α-PbO2-type SnO$_{2}$ by rigid-ion Morse (force field) → volume 12 A^3/atom [lab value: SnO2 (P42/mnm): volume = 11.92 Å³/atom (diffraction)]
Zn$_{3}$In (Cmcm, No. 63) by r2SCAN → volume 18 A^3/atom
K$_{3}$YCl$_{6}$ (R-3, No. 148) by HSE06 → volume 33 A^3/atom
PtNiGe$_{2}$ (P2$_{1}$/m, No. 11) by PET-OMat-S (machine-learned potential) → volume 15 A^3/atom
WAl (P4/nmm) by SOGGA → volume 15 A^3/atom
LaTi$_{2}$Rh$_{2}$ (I4/mmm, No. 139) by r²SCAN+D3(BJ)-ATM+SOC → volume 20 A^3/atom
tetragonal DyCo2Si2 (I4/mmm) by r2SCAN → volume 14 A^3/atom [lab value: volume = 15.10 Å³/atom (diffraction)]
K$_{2}$NiCl$_{4}$ (I4/mmm, No. 139) by r2SCAN → volume 26 A^3/atom
LaTl$_{2}$BiSe$_{4}$ (P2/m, No. 10) by PBEsol → volume 30 A^3/atom
monoclinic Ag2TeSeS (Cm) by r2SCAN → volume 25 A^3/atom
ZrTa$_{2}$Si$_{2}$ (P4/mbm, No. 127) by r2SCAN → volume 16 A^3/atom
TaTe4 (P4/mcc) by optB86b-vdW → volume 29 A^3/atom [lab value: TaTe4 (P4cc): volume = 28.89 Å³/atom (diffraction)]
Cu$_{4}$Hg$_{2}$SiGeS$_{4}$Se$_{4}$ (P1, No. 1) by MACE-MPA-0 (machine-learned potential) → volume 22 A^3/atom
TaSn$_{4}$S$_{5}$Se$_{5}$ (Cm, No. 8) by r²SCAN+rVV10 → volume 24 A^3/atom
Ca$_{6}$SnSiNF (F-43m, No. 216) by PBEsol → volume 22 A^3/atom
CuO (P4/nmm) by rev-vdW-DF2 → volume 12 A^3/atom [lab value: CuO (C2/c): volume = 10.13 Å³/atom (diffraction)]